First-principles data

PBEsol gives RbNa5 [P-3m1] a N(E) within ~0.4 eV of EF of 0.543 states/eV per atom, a frequency of the highest optical mode at Γ in the computed cell of 116.5 cm⁻¹ and an alloy formation energy referenced to the Im-3m phases of rubidium and sodium of 30.06 meV atom⁻¹.
PBEsol gives zinc-blende beryllium selenide [F-43m, #216] (-0.75% biaxial strain in the (001) plane) a theoretical smallest direct gap of 4.351 eV. In experiments on unstrained BeSe (zincblende, F-43m), the smallest direct gap is 5.5 eV (direct gap at zone centre).
r²SCAN predicts that C1 Mo2 N1 Zr2 [I-4m2, #119] has a bulk modulus B of 176 GPa.
PBEsol gives zinc-blende cadmium sulfide (+2.4% uniaxial strain along [111]) an average lattice thermal conductivity at 300 K of 15.94 W/(m K), a κL (⊥ c, 300 K) of 15.40 W/(m K), a c-axis lattice thermal conductivity at 300 K of 17.03 W/(m K) and a directionally averaged lattice thermal conductivity at 300 K without isotope scattering of 16.74 W/(m K). Measurements on CdS (phase not stated) find a thermal conductivity of 20 W/(m K) (along c, 300 K, impurities at least 1e16 cm-3). Measurements on unstrained CdS (P63mc) find a thermal conductivity of 20 W/(m K) (283 K, handbook value). Measurements on unstrained CdS (greenockite, P63mc) find a thermal conductivity of 14 W/(m K) (in the basal plane).
PBE gives Cu1 Sn2 [P-3m1, #164] a N(E) within ~0.2 eV of EF of 0.432 states/eV per atom and an average Fermi velocity of 10.94 10⁵ m/s.
PBE predicts that CaF2 (calcium fluoride) [Fm-3m, #225] (-1% biaxial strain in the (001) plane) has an atomic volume of 13.8 Å³/atom. In the lab, unstrained CaF2 (Fm-3m) shows a volume of 13.59 Å³/atom (298 K, diffraction).
PBEsol predicts that B2 W0.5Mo0.5 has a theoretical density of 14.99 g/cm^3, an avg. NN distance rNN of 2.720 Å, a cell length a of 3.141 Å and a mean distance between the tungsten site and the 8 closest atoms of 2.720 Å.
MACE-MPA-0 (machine-learned potential) gives L11 PtCu (at 20 GPa) an atomic volume of 12.9 Å³/atom.
PET-OMAD-S (machine-learned potential) gives Ag2 Na1 [Fd-3m, #227] (remark: without LO-TO splitting) a highest phonon wavenumber at q = 0 (without LO–TO splitting) of 218 cm⁻¹.
r²SCAN gives rock-salt TiN [Fm-3m] (+0.8% uniaxial strain along [111]) a N(E) within ~0.2 eV of EF of 0.409 states/eV per atom, an average Fermi velocity of 7.261 10⁵ m/s, a direction-averaged Drude plasma frequency of 7.827 eV, a ħω_p,ab of 7.866 eV, a Drude plasma frequency for light polarized along c of 7.747 eV and a mean ρ0 × λ over crystal directions of 6.015 10⁻¹⁶ Ω m². Experiment gives unstrained TiN (Fm-3m) a plasma energy of 7 eV.
MACE-MPA-0 (machine-learned potential) predicts that C2 Si1 Ti1 [P3m1, #156] (+2% uniaxial strain along [1-100]) has a strain energy Es of 2.159 meV atom⁻¹ and a uniaxial stress (tension positive) of 3.116 GPa.
r²SCAN predicts that AuCu3-type ScGa3 has an atomic volume of 16.9 Å³/atom. Experiment gives it a volume of 17.17 Å³/atom (diffraction).